HSE06 predicts that ZnYAsO (112̄0) (R3̄m, No. 166) (3.9 Å thick film) has an electron affinity of 2.8 eV.
r2SCAN+SOC predicts that Sc₆Si₂Te₃Se (P1̄, No. 2) has a density of states within about 0.4 eV of the Fermi level of 0.366 states/eV per atom.
LDA gives Mn₂As (dimanganese arsenide) (F4̄3m, No. 216) (remark: doubtful) a net magnetic moment of 0.3 μB/atom.
HSE06 predicts that a (110)-oriented surface of CuV₂O₆ (copper(II) metavanadate) (P1̄, No. 2) (9.6 Å thick film) has an electron affinity of 6.1 eV.
DD-RSH-CAM gives the neutral point defect Mg_{Ga} in AlGaMgO₄ (Cm, No. 8) (supercell size: 28 atoms) a theoretical widest gap near the Fermi level of 4.369 eV, a theoretical gap between filled and empty levels of 2.732 eV, a net spin moment of the cell of 1 μB and a largest spin moment on one atom of 0.753 μB.
HSE06 gives the point defect Cl_{Se} in Ga₂SSeTe (Cm, No. 8) (substituted fraction x = 1/6) (remark: doubtful: this method may have relaxed the cell to another structure than the given one) a theoretical widest gap near the Fermi level of 1.040 eV.
r²SCAN gives K2NaCrH6 (Fm-3m) a theoretical widest gap near the Fermi level of 2.878 eV and a theoretical gap between filled and empty levels of 2.878 eV.
SOGGA gives A15 V3Pd (Pm-3n) a formation energy of -0.2 eV/atom.
r²SCAN predicts that the point defect Sb_{Nb} in cubic niobium stannide (substituted fraction x = 1/24) has a substitution energy of 0.4 eV.
r²SCAN predicts that Mg2Hg2Pb3GeAs8 (C2) has a theoretical band gap of 0.0 eV.
r²SCAN predicts that CuPt-ordered InGaSb2 (R3m) has a density of states within about 0.4 eV of the Fermi level of 0.044 states/eV per atom.
In experiments on Rb4GeO4 (P21/c), the volume is 20.65 Å³/atom (diffraction). r²SCAN predicts that Rb₄GeO₄ (P1̄, No. 2) has a volume of 21 Å³/atom.